Compound & Symmetry & Case & Method & Remark & Calculated band gap [eV] & observed \\
\hline
orthorhombic SiSe2 & Ibam & -0.75% biaxial strain in the (001) plane & HSE06@PBE & - & 2.55 & unstrained SiSe2 (phase not stated): band gap 2.4 eV \\
C1 Ge1 Si4 & P3m1 & - & r²SCAN & - & 0.00 & - \\
barium metaplumbate & Pm$\bar{3}$m & keeping the BaMoO$_3$ lattice & LDA & - & 0.00 & - \\
Ni1 Pb1 Th1 & P$\bar{6}$2m & - & AM05 & - & 0.00 & - \\
O4 Ti1 V1 & I4$_1$md & under biaxial strain of +0.75% in the (001) plane & GGA-PBEsol & - & 0.00 & - \\
Ag1 Bi1 O2 & C2/c & - & GGA-PBE & - & 1.17 & - \\
Cs5RbCl6 & P2/m & - & AM05 & - & 4.96 & - \\
Ba2 In1 Se5 Y1 & Cmc2$_1$ & - & HSE06@PBE & - & 2.00 & band gap 2.31 eV (powder, diffuse reflectance) \\
Al1 Ga3 P3 Sb1 & Pmm2 & - & HSE06+D3(BJ)-ATM & doubtful: the k-points may have missed a band edge, or a crossing of bands & 1.53 & - \\
Pb1 Sc1 Y1 & I4/mmm & under biaxial strain of -1.5% in the (001) plane & r²SCAN & - & 0.00 & - \\
N2 V1 Zr1 & R$\bar{3}$m & at a pressure of 2 GPa & r²SCAN & - & 0.00 & - \\
bulk Janus 3R-MoSSe & - & (0001) plane strained biaxially by -3%, remaining dimensions unchanged & HSE06@PBE & - & 1.10 & MoSSe (P3m1): optical gap 1.68 eV (film, 1 layer, photoluminescence) \\
scandium arsenide & P6$_3$/mmc & B4-type starting model & WC & - & 0.00 & ScAs (Fm-3m): band gap 0 eV (metallic, no gap) \\
InGaO$_3$ II & - & (0001) plane strained biaxially by +2%, remaining dimensions unchanged & HSE06@PBE & - & 2.78 & unstrained InGaO3 (β-Ga2O3 type, C2/m): band gap 3.3 eV (approximate) \\
Ta7 W1 & Im$\bar{3}$m & under biaxial strain of +1.5% in the (001) plane & GGA-PBE & - & 0.00 & - \\
Ca1 O6 Pb1 Ti2 & I$\bar{4}$2m & - & HSE & - & 2.97 & - \\